- cubic Rb3CrS4 (I-43m, #217): SevenNet-l3i5 (machine-learned potential) V/N 32 Å³/atom
- rhombohedral B3N2As (R32, #155), under biaxial strain of -0.75% in the (0001) plane: GFN1-xTB (tight binding) (remark: doubtful: it relaxed to a cell whose proportions differ from the given one's by over 8%) V/N 12 Å³/atom
- tetragonal Ca2ScCu4Ge3 (P-4m2, #115): MACE-MPA-0 (machine-learned potential) V/N 19 Å³/atom
- cubic K2MgPbI6 (Fm-3m, #225): HSE V/N 45 Å³/atom
- Gd2Cu2S5 (P42/m): GGA-PBEsol V/N 20 Å³/atom
- orthorhombic MgCd3S2Se2 (Fmm2, #42): GGA-PBEsol V/N 26 Å³/atom
- 15R-ZnS (R3m): DFT-LDA V/N 19 Å³/atom; vs observed: volume = 19.85 Å³/atom (15-layer polytype, diffraction)
- Fe2BiSbO8 (Immm): GGA-PBEsol V/N 11 Å³/atom
- AgLi2LaBi2 (P-3m1): vdW-DF-C09 V/N 23 Å³/atom
- rhombohedral BeMg3S2Te2 (R3m, #160): SG4 V/N 25 Å³/atom
- orthorhombic La3NbO7 (Cmcm, #63), +1.6% strain applied along the [010] axis: MACE-MPA-0 (machine-learned potential) V/N 15 Å³/atom; vs observed: unstrained La3NbO7 (Cmcm): volume = 15.01 Å³/atom (diffraction)
- cubic LuCr4Cu3O12 (Im-3, #204): SevenNet-0 (machine-learned potential) V/N 10 Å³/atom